SG4 run on antifluorite Mg2Si, P = 1.5 GPa (remark: without LO-TO splitting) finished: top zone-centre optical mode = 299 1/cm; vs measured: Mg2Si (Fm-3m) at ambient pressure: highest zone-centre phonon = 266.9 cm⁻¹ (300 K, infrared-active TO mode)
MS1 run on TaAgCu4 [F-43m] finished: E_f = 0.07 eV/atom
AM05 run on Nb3Rh [Pm-3n], -0.75% biaxial strain parallel to (001) finished: density of states within about 0.2 eV of the Fermi energy = 0.772 states/eV per atom, strain energy = 2.843 meV per atom, half-trace of the in-plane stress tensor (compression negative) = -3.562 GPa
PBEsol run on Ag4Al4S5O3 [P1] finished: electron effective mass m* = 0.26 mₑ
r2SCAN run on ZrAl2Si [Cmcm] finished: unit cell dimension a = 3.796 Å, length of lattice vector b = 9.454 Å, cell length c = 7.420 Å, ρ_calc = 4.322 g/cc, average nearest-neighbour interatomic distance = 2.609 Å
r2SCAN run on PbSiGe2 [C2/m], uniaxial strain ∥ [010]: +3% (remark: without LO-TO splitting) finished: top zone-centre optical mode = 370 1/cm
PBEsol run on TiIrZnCu [F-43m] finished: volume per atom = 13.7 Å3/atom
GLLB-SC run on YGaF6 [Fm-3m] finished: electron effective mass m* = 0.69 mₑ